Simulation summary

When W2Nb2CN2 in P1, triclinic is calculated with LDA (remark: doubtful: it includes the strain energy of another functional's geometry), the heat of formation is -0.83 eV atom⁻¹.
We ran r²SCAN on Al2Cr6O in P-3m1, trigonal and found that its heat of formation is -0.04 eV atom⁻¹.
We ran r²SCAN on AlMo3C2 MAX phase and found that its theoretical density is 7.548 g/cc, its average nearest-neighbour interatomic distance is 2.227 Å, its a-axis lattice constant is 3.051 Å, its c-axis lattice parameter is 18.50 Å and its average distance from the Al site to its 12 nearest neighbors is 2.934 Å.
When Al4AgIrSc2 in Amm2, orthorhombic is calculated with TM (remark: doubtful: it includes the strain energy of another functional's geometry), the heat of formation is -0.55 eV atom⁻¹.
When PbNb5 in Cmmm, orthorhombic (+2.4% shear, axes [001] and [100]) is calculated with OFR2, the electronic DOS in a window of about ±0.2 eV centered on the Fermi energy is 0.845 states/eV per atom.
We ran GGA-PBEsol on Ta5V2 in I4/mmm, tetragonal (cell parameters taken from Zr2Ta5) and found that its calculated band gap is 0.00 eV.
When C4H5NO4Se in P-1, triclinic is calculated with MACE-MPA-0+D3(BJ) (machine-learned potential), the lowest Γ-point phonon frequency excluding acoustic modes (imaginary reported as negative) is 47.69 cm⁻¹.
In the lab, Pt3Fe (Pm-3m) shows a formation enthalpy of -82.78 kJ/mol (high-temperature direct synthesis calorimetry). We ran WC on Pt3Fe in P4/mmm, tetragonal (remark: not the ground state) and found that its heat of formation is -0.14 eV atom⁻¹.
We ran r²SCAN on RhRb3O4 in I4/mmm, tetragonal (-3% [100] uniaxial strain, lateral dimensions fixed) (remark: doubtful: the gap is so narrow that the bands may be crossed or inverted) and found that its calculated band gap is 0.10 eV.
We ran r²SCAN on Co4Mn3Ge in Fmmm, orthorhombic and found that its volume is 11.5 Å³ per atom.
When ordered InP0.875As0.125 in Fmm2, orthorhombic is calculated with GGA-PBEsol, the heat of formation is -0.20 eV atom⁻¹.
When CoGeSi in P6_3/mmc, hexagonal is calculated with GGA-PBEsol, the theoretical density is 6.246 g/cc, the average nearest-neighbour interatomic distance is 2.375 Å, the a-axis lattice constant is 3.764 Å, the c-axis lattice parameter is 6.918 Å and the average distance from the Ge site to its 14 nearest neighbors is 2.875 Å.
We ran GGA-PBEsol on PdRuCo2 in P2_1/m, monoclinic (remark: without LO-TO splitting) and found that its highest phonon wavenumber at q = 0 (without LO–TO splitting) is 263 cm⁻¹.
When AsGa3N4 in Pmm2, orthorhombic is calculated with r²SCAN, the volume is 12.5 Å³ per atom.
We ran MACE-MPA-0 (machine-learned potential) on Ca2LiGe3Al4 in P-4m2, tetragonal and found that its bulk modulus B0 is 48 GPa.
When Ca2MnO3 in Immm (+3.6% uniaxial strain along [010]) is calculated with r2SCAN+rVV10, the total magnetic moment per atom is 0.00 Bohr magnetons per atom.
When HgCdCu4Br8 in Amm2, orthorhombic is calculated with ωB97X, the calculated band gap is 6.50 eV.
Experiment gives Mn (I-43m) a volume of 12.20 Å³/atom (diffraction). When Mn in Pm-3n is calculated with r²SCAN, the volume is 10.5 Å³ per atom.
We ran r2SCANh on C8H8O2S2 in P-1, triclinic and found that its calculated direct band gap is 2.057 eV.
When MnTiCl6 in R-3 (+1.12% shear strain between [11-20] and [0001]) is calculated with HSE, the average nearest-neighbour interatomic distance is 2.364 Å, the shortest bond length from Ti to its first coordination sphere is 2.338 Å and the maximum distance from Ti to its first-shell neighbors is 2.341 Å.
When SnHf2Mg2O8 in C2/m, monoclinic is calculated with evGW0@r2SCAN, the calculated band gap is 5.98 eV.
In the lab, MgTe (P63mc) shows a density of 3.85 g/cm³ (wurtzite) and a = 4.52, c = 7.33 Å (diffraction). We ran HSE06+D3 on wurtzite magnesium telluride and found that its theoretical density is 3.809 g/cc, its average nearest-neighbour interatomic distance is 2.780 Å, its a-axis lattice constant is 4.541 Å, its c-axis lattice parameter is 7.415 Å and its shortest interatomic distance involving Mg is 2.780 Å.
When SnY4PTe2 in Imma, orthorhombic is calculated with r²SCAN, the heat of formation is -1.46 eV atom⁻¹.
We ran rev-vdW-DF2 on VTiNbS6 in Cm (-0.75% uniaxial strain along [010]) and found that its electronic DOS in a window of about ±0.2 eV centered on the Fermi energy is 0.561 states/eV per atom, its spin polarization near EF is 2.93 %, its max. atomic spin moment ms is 0.910 μ_B, its strain energy is 0.542 meV atom⁻¹ and its applied uniaxial stress (σ > 0 for tension) is -1.118 GPa.